Computed values

At the LDA (VWN) level, ordered Al$_{0.5}$Ga$_{1.5}$O$_3$ [R3] shows a calculated band gap of 2.9 eV. In the lab, Al0.5Ga1.5O3 (alloy, monoclinic beta, C2/m) shows a band gap of 5.15 eV (film, XPS energy loss onset).
According to PBE, Na3As-type Na$_3$Sb has a calculated band gap of 0.4 eV. Measurements on Na3Sb (P63/mmc) find a band gap of 1.1 eV (α).
According to AM05, intermetallic TiTaRu$_2$ [P4/mmm] has a calculated band gap of 0.0 eV.
At the LDA level, the (010) surface of CaBi2 [Cmcm] (8.4 Å film) shows a calculated band gap of 0.0 eV. When bulk CaBi2 (Cmcm) is measured, the band gap is 0 eV (a metal, no gap).
At the B3LYP level, Cd2SiGeAs4 [I-4] shows a calculated band gap of 1.1 eV.
According to HSE06@PBE, GaBP$_2$ [P$\bar{4}$m2] has a calculated band gap of 1.1 eV.
At the HSE06@PBE level, a (100)-oriented ordered AlSe$_{0.5}$S$_{0.5}$ surface [Pmn2$_1$] (5.6 Å thick film) shows a calculated band gap of 1.3 eV.
According to WC, the (110) surface of NbNiSi [F-43m] (8.0 Å film) has a calculated band gap of 0.0 eV.